Computed values

Measurements on HfS2 (1T, P-3m1) find a highest zone-centre phonon of 340.2 cm⁻¹ (300 K, Raman scattering). Calculations on HfS₂ (hafnium(IV) sulfide) (#166) with optB88-vdW (remark: without LO-TO splitting) yield a highest optical phonon frequency at Γ of 334 cm⁻¹. Calculations on PdO2 (R-3m) with optPBE-vdW (remark: without LO-TO splitting) yield a highest optical phonon frequency at Γ of 558 cm⁻¹. With HSE06, we obtain for InPd2Cu (Fm-3m) a V/N of 15.4 Å³ per atom. Calculations on ZnBe₃S₃Se (#156) with BLYP+U (remark: without LO-TO splitting) yield a highest optical phonon frequency at Γ of 591 cm⁻¹.